Computed values

monoclinic W-Mo-Al compound WMo2Al8 [C2/m], (100) facet, 13.5 Å thick layer
functional: HSE06
calculated band gap Eg: 0.00 eV

hafnium copper silicide (HfCuSi2), film, in (100) orientation,, thickness ≈ 7 Å
functional: HSE06
calculated band gap Eg: 0.00 eV

tetragonal yttrium manganese silicide (YMn2Si2) [I4/mmm]
functional: PBEsol
atomic volume: 15.1 Å³ per atom

cubic Pd-Al compound PdAl2 [Fm-3m], point defect Ru_Pd, 1/16 substitution
functional: HSE06
DOS near EF (about ±0.4 eV): 0.313 states/eV per atom

Y3Fe2B2N3 [I4/mmm], (100) surface, 3.4 Å film
functional: LDA
total magnetic moment per atom: 0.38 μB/atom

Nb2Mo [I4/mmm]
functional: PBEsol
compression modulus: 213 GPa

antifluorite GeMg2 [Fm-3m], point defect Ti_Mg, 1/32 substitution
functional: HSE06
net spin magnetic moment per cell: 2 Bohr magnetons
maximum local spin moment: 0.479 Bohr magnetons

trigonal strontium manganese chromium oxide (SrMnCr2O8) [P-3], point defect W_Cr, 1/6 substitution
functional: PBEsol
remark: not the ground state
net spin magnetic moment per cell: 15 Bohr magnetons
maximum local spin moment: 3.786 Bohr magnetons

MoIr2 [Cmcm], (001) surface, 10.9 Å film
functional: LDA
DOS near EF (about ±0.2 eV): 0.907 states/eV per atom

tetragonal GeSi3VW [P4mm], (110) facet, 9.0 Å thick layer
functional: PBEsol
DOS near EF (about ±0.2 eV): 0.719 states/eV per atom

orthorhombic BN2Zr4 [Cmcm]
functional: LDA
DOS near EF (about ±0.4 eV): 0.452 states/eV per atom

monoclinic Cd3Cl2O2 [P21/c], (001) facet, 11.9 Å thick layer
functional: HSE06
electron affinity (EA): 4.31 eV

In8As3Sb5 [Cm], S substituting for As (site 2 of 3), 1 in 9
functional: LDA
remark: doubtful: it includes the strain energy of another functional's geometry
energy of substitution: -0.42 eV

tetragonal palladium silicide (Pd2Si) [P4/nmm]
functional: SevenNet-l3i5 (machine-learned potential)
C44: 11.59 GPa
ν (Hill average): 0.424
polycrystalline longitudinal sound velocity: 4.926 km/s
polycrystalline transverse sound velocity: 1.784 km/s
ΘD (elastic): 245.3 K
experiment: Pd2Si (P-62m): Debye temperature = 337 K (calorimetric, low-temperature specific heat)

tetragonal Ti-Ag-Al compound TiAgAl2 [P4mm]
functional: r²SCAN
a-axis lattice constant: 2.975 Å
c: 7.349 Å

B2 AlCo [Pm-3m], point defect Ru_Co, 1/16 substitution
functional: r²SCAN
DOS near EF (about ±0.4 eV): 0.366 states/eV per atom

orthorhombic FO7Ta3 [Cmmm], (010) facet, 16.0 Å thick layer
functional: PBEsol
electron affinity (EA): 3.31 eV

tetragonal Pt-Cu compound PtCu2 [I41/amd], (001) facet, 22.3 Å thick layer
functional: vdW-DF3-opt2
workfunction: 5.56 eV

rhombohedral lanthanum tin bismuth telluride (La8SnBi4Te3) [R-3m]
functional: PBEsol
DOS near EF (about ±0.4 eV): 0.370 states/eV per atom

perovskite O3RuY, (001) facet, 10.2 Å thick layer
functional: HSE06
remark: doubtful
calculated band gap Eg: 0.61 eV
experiment: bulk O3RuY (Pnma): band gap = 0.07 eV (temperature dependence of resistivity)

tetragonal Pt-Ni-Cu compound PtNiCu2 [I4/mmm], point defect Zn_Ni, 1/8 substitution
functional: HISS
DOS near EF (about ±0.4 eV): 0.404 states/eV per atom

monoclinic Br2CdCl4RbSb [C2]
functional: HSE06
calculated band gap Eg: 4.10 eV

Sc2Ir6B [Fm-3m], (111) surface, 4.6 Å film
functional: HSE12s
remark: doubtful: it includes the strain energy of another functional's geometry
surface energy γ: 2.61 J m-2

Cu8In6Sn6Bi3Sb [Pm]
functional: PBEsol
calculated band gap Eg: 0.00 eV